Calculated properties

| formula | symmetry | case | method | result | observed |
|---|---|---|---|---|---|
| wurtzite InN | P63mc | +1.5% biaxial strain in the (0001) plane | GFN1-xTB (tight binding) | V/N 17.7 Å3/atom | unstrained InN (P63mc): volume 15.39 Å³/atom (diffraction) |
| HgSSe2Zn2 | #119 | - | PET-OMat-S (machine-learned potential) | lowest ω_opt(Γ) (< 0 if imaginary) 32.79 cm⁻¹; orientation-averaged phonon thermal conductivity at room temperature 1.686 W/m-K; phonon thermal conductivity perpendicular to the c-axis at room temperature 2.025 W/m-K; direction-averaged lattice contribution to the thermal conductivity at room temperature with every element isotopically pure 1.708 W/m-K | - |